Calculated properties

Calculations on Hg substituting for Al (HgAl) in zinc-blende aluminium arsenide (1/27 substitution) with BLYP (remark: doubtful) yield a total spin magnetic moment of the cell of 0.000 Bohr magnetons and a largest local magnetic moment (spin contribution) of 0.000 Bohr magnetons.
With HSE06@PBE, we obtain for InAlP2 [P3m1] a computed E_gap of 2.3 eV. In experiments on Al0.5In0.5P (alloy, F-43m), the smallest direct gap is 2.69 eV (film, 5 K).
With LDA (VWN), we obtain for Sc3InYN5 [Cm, monoclinic] (remark: doubtful: it includes the strain energy of another functional's geometry) an Y2Sc3N5–In2Sc3N5 mixing energy (C2/m endmembers as reference) of -3.278 meV atom⁻¹.
Calculations on Al2InN2P [P3m1, trigonal] with DFT (PBEsol) yield a single-crystal elastic constant C33 of 257.8 GPa, a single-crystal elastic constant C44 of 48.03 GPa, a ν (Hill average) of 0.322, a hardness (Vickers, empirical estimate) of 7.555 GPa, an isotropic aggregate V_P of 6.768 km/s and an isotropic aggregate V_S of 3.470 km/s.
With DFT (PBEsol), we obtain for a (10-10)-oriented surface of wurtzite gallium mononitride (t_film = 13.8 Å) an electron affinity of 4.1 eV. Experimentally, it has an electron affinity of 4.06 eV ((10-10) face, scanning tunnelling spectroscopy in vacuum).
With MACE-MPA-0 (machine-learned potential), we obtain for MgB2TiO6 [R-3, rhombohedral] a VRH shear modulus G of 85.53 GPa, a modulus of elasticity (Hill average) of 215.2 GPa, a single-crystal elastic constant C11 of 335.0 GPa, a single-crystal elastic constant C12 of 102.9 GPa, a single-crystal elastic constant C13 of 68.54 GPa and a single-crystal elastic constant C33 of 221.4 GPa.
Calculations on a (010)-oriented surface of Al3Cu [C2/m, monoclinic] (t_film = 6.9 Å) with r2SCAN meta-GGA (remark: doubtful: it includes the strain energy of another functional's geometry) yield a surface energy of 1.1 J m⁻².
Calculations on Al4CuRh [I422, tetragonal] with DFT (PBEsol) yield a ΔH_f of -0.4 eV per atom.
Calculations on a (11-20)-oriented surface of AlGaIn3P5 [R3m, rhombohedral] (t_film = 6.1 Å) with HSE03 yield a computed E_gap of 1.1 eV.
With HSE03, we obtain for a (001)-oriented surface of rutile manganous fluoride [P42/mnm, tetragonal] (t_film = 9.9 Å) (remark: not the ground state) an electron affinity of 2.4 eV.
With DFT (PBEsol), we obtain for a (010)-oriented surface of NbTiSi2 [Cmmm, orthorhombic] (t_film = 6.7 Å) a surface energy of 1.5 J m⁻².
With revPBE, we obtain for Cd2SSe [P3m1, trigonal] a computed E_gap of 0.8 eV.
With DFT (PBEsol), we obtain for a (010)-oriented surface of monoclinic YLiO2 (t_film = 9.1 Å) a surface energy of 1.4 J m⁻².
Calculations on Co2PdPtSi3Ge [Pm, monoclinic] with DFT (PBE) yield a density of electronic states g(E) within roughly 0.4 eV on either side of the Fermi level of 0.310 states/eV per atom and a PtPdCo2Si4–PtPdCo2Ge4 mixing energy (Pm endmembers as reference) of 10.03 meV atom⁻¹.
With DFT (PBEsol), we obtain for NiCoB [Fmmm, orthorhombic] a net magnetic moment μ of 0.2 μ_B/atom.
With HSE06@PBE, we obtain for the (010) surface of SnGeTe2 [Cm] (8.6 Å film) an ionization potential of 4.9 eV.